## MnNi6Hg [P-6m2]
PBEsol results
magnetic moment per atom: 0.7 μB per atom

## RuF₂Br₂ [No. 65]
optB88-vdW results
remark: not the ground state
magnetic moment per atom: 0.4 μB per atom

## FeMnYSi₂ [No. 22], at 3 GPa
SOGGA results
density of electronic states g(E) within roughly 0.4 eV on either side of the Fermi level: 0.738 states/eV per atom
near-E_F spin polarization: -35.26 %
largest local spin magnetic moment μ_spin: 1.899 μB

## IrHf₅ [No. 12], on the lattice of Ta5Ir
PBEsol results
elastic-constant Debye temperature T_D: 230.1 K

## Bi2GeO5 [Cmc21], -1% biaxial strain in the (100) plane
PBEsol results
mean atomic volume: 14 Å³ per atom
experiment: unstrained Bi2GeO5 (Cmc21): volume = 14.46 Å³/atom (diffraction)

## Mo₅Ta₃ [No. 44], +1% biaxial strain in the (100) plane
PBEsol results
mean atomic volume: 16 Å³ per atom

## YPd [Cmcm]
r2SCAN results
lattice parameter a: 3.748 Å
lattice constant b: 10.50 Å
lattice parameter c: 4.550 Å
mass density: 7.247 g/cm3
average distance from each atom to its closest neighbor: 2.904 Å
closest interatomic contact involving palladium: 2.892 Å

## Hg2Cd3SSe4 [R3m]
r2SCAN results
ΔH_f: -0.5 eV/atom

## Pt₂S₂SeTe [No. 1], P1 order with 58% unlike pairs
HSE06 results
remark: doubtful: it includes the strain energy of another functional's geometry
energy difference ΔE with respect to the Cm arrangement having 46% dissimilar-atom pairs: -18.08 meV atom⁻¹

## Zr₅Se₈Te₂ [No. 156]
rev-vdW-DF2 results
ΔH_f: -1.3 eV/atom

## Ta2MoPt [P4/mmm]
PBEsol results
density of electronic states g(E) within roughly 0.2 eV on either side of the Fermi level: 0.829 states/eV per atom
average v_F: 4.152 10⁵ m/s

## PtAlCu₁₀ [No. 189]
MACE-MPA-0 (machine-learned potential) results
elastic tensor component C44: 37.95 GPa
Voigt-Reuss-Hill Poisson ratio ν_VRH: 0.351
longitudinal wave velocity of the polycrystalline aggregate: 4.563 km s⁻¹
transverse acoustic velocity v_T in polycrystalline form: 2.188 km s⁻¹
elastic-constant Debye temperature T_D: 315.6 K

## BiKSSe [No. 160], R3m order with 50% unlike pairs
r2SCAN-L results
remark: doubtful: it includes the strain energy of another functional's geometry
energy difference ΔE with respect to the R3m arrangement having 33% dissimilar-atom pairs: 0.655 meV atom⁻¹

## ThNI [No. 129]
rev-vdW-DF2+SOC results
calculated direct band gap: 2.296 eV

## Mg4Se2I3Br [Cm]
PBEsol+D3 results
remark: doubtful
conduction-band effective mass: 0.36 m_0

## Ni3In2Se2 [R-3m], +0.5% uniaxial strain along [1-100]
PET-OMAD-S (machine-learned potential) results
mean atomic volume: 17 Å³ per atom

## CBr₂OS [No. 14]
r2SCAN+D3(BJ) results
ΔH_f: -0.4 eV/atom

## Cu₃CaO₄ [No. 65], -1.5% uniaxial strain along [010]
HSE06 results
remark: doubtful
magnetic moment per atom: 0.1 μB per atom

## PdSBr [No. 12]
evGW0@r2SCAN results
calculated energy band gap: 1.8 eV

## V2CSb [P63/mmc]
r2SCAN results
mean atomic volume: 14 Å³ per atom

## Ni₂GdP₂ [No. 139], +1.6% uniaxial strain along [100]
PBEsol results
lattice parameter c: 9.265 Å
mass density: 8.029 g/cm3
average distance from each atom to its closest neighbor: 2.393 Å
min. Ni–1NN distance: 2.248 Å
d_max from Ni to its first coordination shell: 2.271 Å
average transverse strain: -0.380 %

## CH₄ [No. 217]
r2SCANh results
calculated direct band gap: 9.285 eV

## RuCu₃Ti₂ [No. 65]
optB88-vdW results
remark: doubtful: it includes the strain energy of another functional's geometry
ΔH_f: -0.1 eV/atom

## PdNiPt₂Zr₄ [No. 6], +1.6% biaxial strain in the (001) plane, other dimensions held
r2SCAN+rVV10 results
density of electronic states g(E) within roughly 0.2 eV on either side of the Fermi level: 0.725 states/eV per atom